DFT results

* tetragonal TaP in I4_1md, (100) plane strained biaxially by -3%: DFT-HSE06 computed band gap 0.00 eV [measured: unstrained TaP (I41md): band gap 0 eV (metallic, no gap)]
* orthorhombic Ta3V3N10 in Amm2, +1% (001) biaxial strain, out-of-plane dimension fixed: DFT-PBEsol computed band gap 0.47 eV
* tetragonal Ti4CuAl in P4/mmm, (110) plane strained biaxially by +0.75%: LDA (VWN) computed band gap 0.00 eV
* monoclinic Hg6S4SeTe in Cm: DFT-HSE06 computed band gap 0.00 eV
* monoclinic SbNS2F6 in C2/m, at 4 GPa: r2SCAN+D3(BJ) computed band gap 2.49 eV
* trigonal Ti2CoPd2Si4 in P-3m1, -0.8% [11-20] uniaxial strain: HISS computed band gap 0.00 eV
* monoclinic BaEu2Cu6Al3 in C2/m, (010) plane strained biaxially by +3.6%: HSE12s computed band gap 0.00 eV
* monoclinic Rb2KNaCu2P2 in Pm: PBEsol0 computed band gap 2.18 eV
* monoclinic SnGe4C in Cm: DFT-PBEsol computed band gap 0.00 eV
* tetragonal Sr2HfO4 in I4/mmm, at 15 GPa: DFT-r2SCAN computed band gap 4.39 eV
* monoclinic MoSbO5 in C2/c, at 4 GPa: PBEsol+DMFT computed band gap 0.00 eV
* trigonal SnMo2S4Te2 in P3m1: HLE17 computed band gap 0.00 eV
* Rb2BaCd2S4 in C2/m: v2-sregTM computed band gap 1.81 eV
* tetragonal Ir2Si3 in P-4c2: DFT-r2SCAN computed band gap 0.00 eV
* MgZn4SSe4 in R3m, +0.75% biaxial strain in the (10-10) plane: GW (G0W0 from r2SCAN) computed band gap 2.76 eV
* MgSn2O3 in C2/m, -3% biaxial strain in the (001) plane: DSH computed band gap 2.43 eV